Simulation summary

Compound & Space group & System & Theory & Remark & Result & lab value \\
\hline
PbSe$_{2}$ (lead diselenide) & I4/mcm & sulfur dopant on a selenium site, 1-in-16 replacement & PET-OMAD-S (machine-learned potential) & - & substitution energy 0.03 eV & - \\
Bi$_{2}$SSe$_{2}$ (100) & Pnma & 11.5 Å thin film & HSEsol & - & computed band gap 1.56 eV & - \\
Pt$_{6}$Ir$_{4}$AlCo & Amm2 & - & N12 & not the ground state & ΔE$_{f}$ -0.09 eV per atom & - \\
TaRu5Si4 & P4/mmm & - & DFT-HSE06 & - & computed band gap 0.00 eV & - \\
ThAsS (100) & P4/nmm & 9.9 Å thin film & DFT-HSE06 & - & electron work function 4.07 eV & - \\
Y2Au & Pnma & (001) surface, 13.3 Å film & PET-OMAD-S (machine-learned potential) & - & specific surface energy 1.03 J/m^2 & - \\
NiAgCu$_{2}$ (100) & I4/mmm & 9.3 Å thin film & DFT-HSE06 & - & N(E) within ~0.2 eV of E$_{F}$ 0.265 states/eV per atom & - \\
V$_{2}$NiAu & P4/mmm & neutral missing nickel atom, 32-atom supercell, referenced to the pure elements & PET-OMat-S (machine-learned potential) & - & formation energy 1.92 eV & - \\
Y$_{6}$GaAs$_{2}$ (10$\bar{1}$0) & P$\bar{6}$2m & 6.8 Å thin film & r2SCAN+SOC & doubtful: it includes the strain energy of another functional's geometry & specific surface energy 0.79 J/m^2 & - \\
Sr$_{2}$LuNbO$_{6}$ double perovskite (010) & - & 11.6 Å thin film & SOGGA & - & electron affinity χ 2.46 eV & - \\
Fe$_{3}$Al$_{2}$Si$_{3}$ & P$\bar{1}$ & - & B3PW91 & - & computed widest gap in the density of states around E$_{F}$ 1.326 eV; computed HOMO-LUMO gap 1.326 eV & band gap = 0.18 eV (polycrystal, Arrhenius plot of resistivity) \\
Ti3NiGe2Si2 & Pm & Mo substituting for Ti (6-fold site), 1 in 12 & DFT-HSE06 & - & substitution energy 0.67 eV & - \\
Sc2Zr2Fe2SiGe3 & Cm & - & MACE-MPA-0 (machine-learned potential) & - & transverse acoustic velocity v$_{T}$ in polycrystalline form 3.286 km s⁻¹; Debye characteristic temperature from elastic data 424.9 K & - \\
Cs$_{2}$RbAlCl$_{6}$ & Fm$\bar{3}$m & neutral native chlorine interstitial, 30-atom simulation cell & N12 & - & cell spin magnetic moment 1 μ_B; maximum atom-resolved spin moment 0.443 μ_B & - \\
HfZr$_{3}$WC$_{5}$ & R3m & niobium dopant on a hafnium site, 1-in-4 replacement & DFT-PBEsol & doubtful: the cells may differ in a second way, such as a distortion that only some of them made, so their differences needn't come from the stated change & substitution energy 0.70 eV & - \\
PtS$_{2}$ (platinum disulfide) & Fd$\bar{3}$m & (001) surface plane, 12.5 Å thin film & HISS+SOC & - & computed band gap 1.26 eV & bulk PtS2 (P-3m1): band gap = 0.95 eV (layer-type structure) \\